At the PBEsol level, LiCu2F5 [Cmcm, no. 63] shows a mean atomic volume of 12 Å³ per atom.

At the PBEsol level, LiFeS2O8 [C2/m, no. 12] (at 4 GPa) shows a mean atomic volume of 10 Å³ per atom.

At the PBEsol level, ε1-Cu3Ge [Pmmn] shows a mean atomic volume of 12 Å³ per atom.

At the PBE level, FeCuSi4 [R-3m] shows a mean atomic volume of 14 Å³ per atom.

At the MACE-MPA-0+D3(BJ) (machine-learned potential) level, MoWS2Te2 [P-6m2] shows a mean atomic volume of 21 Å³ per atom.

At the r2SCAN level, fluorite-type CoSi2 [Fm-3m] shows a mean atomic volume of 13 Å³ per atom. Measurements on it find a volume of 12.87 Å³/atom (diffraction).

At the MACE-MPA-0 (machine-learned potential) level, CoNi3Si4 [R3] (-1% biaxial strain in the (0001) plane) shows a mean atomic volume of 11 Å³ per atom.

According to SevenNet-l3i5 (machine-learned potential), CoPt2Cu [I-4m2, no. 119] has a mean atomic volume of 14 Å³ per atom.

At the SevenNet-l3i5 (machine-learned potential) level, germanium(IV) oxide (GeO2) [I41/amd, no. 141] shows a mean atomic volume of 11 Å³ per atom. When GeO2 (P42/mnm) is measured, the volume is 9.26 Å³/atom (diffraction).

At the PBE+U level, AgCrF5 [P21/c] shows a mean atomic volume of 14 Å³ per atom.

At the SevenNet-0 (machine-learned potential) level, α-aluminium shows a mean atomic volume of 16 Å³ per atom. When it is measured, the volume is 16.60 Å³/atom (diffraction).

According to PBEsol, MgZnSi2O6 [R3, no. 146] has a mean atomic volume of 9 Å³ per atom.

According to PBE, TiTaMo2 [P4/mmm, no. 123] has a mean atomic volume of 16 Å³ per atom.

According to WC, bcc elemental tin has a mean atomic volume of 26 Å³ per atom. When Sn (I41/amd) is measured, the volume is 27.06 Å³/atom (298 K, diffraction).

According to PBEsol, Nowotny–Juza LiCdP has a mean atomic volume of 18 Å³ per atom.

At the LAK level, lithium indium ditelluride (LiInTe2) [P3m1, no. 156] (biaxially strained by +0.75% in the (0001) plane) shows a mean atomic volume of 35 Å³ per atom.